| Formula | Symmetry | Case | observed | Method | Lattice constant a [Å] | Lattice constant c [Å] | Density [g/cm³] | Mean distance to the nearest neighbour [Å] | Shortest distance from Pt to its first shell of neighbours [Å] | Longest distance from Pt to its first shell of neighbours [Å] |
|---|---|---|---|---|---|---|---|---|---|---|
| trigonal platinum dibismuthide | P31m, No. 157 | biaxially strained by -1% in the (0001) plane | unstrained PtBi2 (pyrite, Pa-3): density = 13.526 g/cm³ (298 K); unstrained PtBi2 (trigonal layered, noncentrosymmetric P31m): a = 6.571, c = 6.171 Å (single crystal, single-crystal X-ray diffraction) | PBE | 6.610 | 6.395 | 12.62 | 2.821 | 2.782 | 2.977 |